Simulation summary

## manganese monophosphide(100) surface (Pnma), 7.7 Å film
DFT-PBEsol results
work function φ: 4.9 eV

## Al2PAs (R3m), (11-20) surface, 9.9 Å film
DFT-PBEsol results
conduction band minimum below the vacuum level: 4.7 eV

## rock-salt TiN (Fm-3m), (110) surface, 7.4 Å film
WC results
mean density of states in a window of roughly ±0.2 eV centred on E_F: 0.486 states/eV per atom

## In3P2As(100) surface (I-4m2), 8.5 Å film
HSE06@PBE results
computed direct gap E_g,dir: 1.589 eV

## ordered Al0.75Ga0.25As (P-43m)
revPBE results
formation energy per atom: -0.5 eV atom⁻¹

## vanadium tin oxide (VSnO4) (Cmmm), (100) facet, 6.5 Å film
vdW-DF-C09 results
largest on-site spin moment: 1.014 Bohr magnetons

## indium aluminum zinc oxide (InAlZnO4) (Cm)
WC results
average volume per atom: 11 Å³/atom

## Pb2ZrTiO6 (Pm), neutral O vacancy (next to 2 Zr), 30-atom cell
AM05 results
computed largest gap near E_F: 1.469 eV
computed highest occupied to lowest unoccupied eigenvalue gap: 0.584 eV

## VOCl (Pmmn), sheet, 1 layer
DFT-PBEsol results
computed VBM–CBM gap: 0.0 eV
expt.: bulk VOCl (Pmmn): band gap = 2.0 eV (bulk)

## Si4Ge3C (P3m1)
GFN1-xTB (tight binding) results
average volume per atom: 20 Å³/atom

## clinopyroxene magnesium metagermanate(001) surface (C2/c), 5.1 Å film
PW91 results
ionisation energy: 6.2 eV

## BiTaO4 (I41/amd), (110) surface, 10.6 Å film
DFT-PBE results
computed direct gap E_g,dir: 3.062 eV
expt.: bulk BiTaO4 (P-1): band gap = 3.06 eV (powder, UV-vis diffuse reflectance)

## Ga3PSb2(010) surface (Imm2), 19.0 Å film
DFT-PBE results
ionisation energy: 4.5 eV

## hafnium nickel antimonide (HfNi2Sb) (P63/mmc), (10-10) facet, 3.6 Å film
DFT-PBEsol results
surface energy per unit area: 2.4 J m⁻²

## gallium aluminum oxide (GaAlO3) (R3c), Sn substituting for Ga (Sn_Ga), 1 in 8
DFT-PBEsol results
energy of substitution: 3.1 eV

## gallium(III) antimonide
DFT (LDA) results
compression modulus: 54 GPa
expt.: bulk modulus = 57.8 GPa (zincblende)